Computed values

TaP2 (tantalum phosphide) (#191) by SCAN → V/N 14.5 Å³ per atom
A15 V3Sb (Pm-3n) by PBEsol → V/N 14.4 Å³ per atom [lab value: volume 14.71 Å³/atom (diffraction)]
rock-salt CaS (Fm-3m) by MACE-MPA-0 (machine-learned potential) → V/N 23.4 Å³ per atom [lab value: volume 23.03 Å³/atom (diffraction)]
VCoSi (vanadium cobalt silicide) (#216) by PBEsol → V/N 12.9 Å³ per atom [lab value: VCoSi (Pnma): volume 12.23 Å³/atom (293 K, diffraction)]
AlB2-type NbB2 (#191) by MACE-MPA-0 (machine-learned potential) → V/N 9.5 Å³ per atom
intermetallic TiMo (#221) by r²SCAN → V/N 15.7 Å³ per atom
CsVBr3 (cesium vanadium bromide) (#194) by LDA → V/N 27.9 Å³ per atom [lab value: volume 31.36 Å³/atom (diffraction)]
rutile SnO2 (#136) by revTPSS → V/N 12.5 Å³ per atom [lab value: volume 11.92 Å³/atom (diffraction)]
parascandolaite (MgKF3), under 3 GPa by PBE → V/N 13.0 Å³ per atom [lab value: MgKF3 (Pm-3m) at ambient pressure: volume 12.70 Å³/atom (diffraction)]
wurtzite MgTe (#186) by PBE+D3(BJ) → V/N 33.2 Å³ per atom [lab value: volume 33.00 Å³/atom (diffraction)]
cubic ZnS by r²SCAN → V/N 19.6 Å³ per atom [lab value: volume 20.51 Å³/atom (diffraction)]
intermetallic NbRh (#123) by LDA → V/N 15.0 Å³ per atom [lab value: volume 15.38 Å³/atom (diffraction)]
Ag (Fm-3m) by r²SCAN → V/N 17.3 Å³ per atom [lab value: volume 17.06 Å³/atom (diffraction)]
B1 LaAs by r²SCAN → V/N 29.8 Å³ per atom [lab value: volume 29.09 Å³/atom (diffraction)]
sphalerite-type CdTe, under biaxial strain of +1% in the (001) plane by Stillinger-Weber (force field) → V/N 34.8 Å³ per atom [lab value: unstrained CdTe (F-43m): volume 34.01 Å³/atom (diffraction)]
LaPd2As2 (lanthanum palladium arsenide) (#139) by PET-OMAD-S (machine-learned potential) → V/N 19.1 Å³ per atom
rock salt NaBr, under biaxial strain of -1.5% in the (110) plane by LDA → V/N 24.2 Å³ per atom [lab value: unstrained NaBr (Fm-3m): volume 26.65 Å³/atom (305 K, diffraction)]
vacancy-ordered double perovskite SnCs2Cl6, under biaxial strain of +1% in the (001) plane by r²SCAN → V/N 32.1 Å³ per atom [lab value: unstrained SnCs2Cl6 (Fm-3m): volume 30.97 Å³/atom (diffraction)]
CaCu5-type Cu5Y by LDA → V/N 13.8 Å³ per atom [lab value: volume 14.76 Å³/atom (diffraction)]
La3ScN (lanthanum scandium nitride) (#221) by MACE-MPA-0 (machine-learned potential) → V/N 27.6 Å³ per atom
BaS3 (P-421m), -2% biaxial strain in the (110) plane by PBEsol → V/N 23.1 Å³ per atom [lab value: unstrained BaS3 (P21212): volume 24.16 Å³/atom (diffraction)]
K4BeSb2 (potassium beryllium antimonide) (#166) by PBEsol → V/N 39.5 Å³ per atom
intermetallic Nb3Ir (#223) by PET-OMAD-S (machine-learned potential) → V/N 16.7 Å³ per atom [lab value: volume 16.89 Å³/atom (diffraction)]
NbZr3N4 (P4/mmm) by r²SCAN → V/N 11.7 Å³ per atom
TiTa2CN2 (#187) by WC → V/N 10.6 Å³ per atom
ScInAlN3 (P3m1) by r2SCAN+rVV10 → V/N 10.7 Å³ per atom
zinc blende HgSe (#216) by PBE → V/N 31.0 Å³ per atom [lab value: volume 28.15 Å³/atom (diffraction)]
CO2-V by LDA → V/N 7.4 Å³ per atom [lab value: CO2 (Pa-3): volume 14.82 Å³/atom (150 K, diffraction)]
hcp Cd (P63/mmc) by r²SCAN → V/N 21.9 Å³ per atom [lab value: volume 21.59 Å³/atom (diffraction)]
B2 RuTi (#221) by PET-OMat-S (machine-learned potential) → V/N 14.6 Å³ per atom [lab value: volume 14.47 Å³/atom (diffraction)]
cubic BAs by PBEsol → V/N 13.6 Å³ per atom [lab value: volume 13.63 Å³/atom (diffraction)]
intermetallic Ag3Pt (#221) by PBEsol → V/N 16.1 Å³ per atom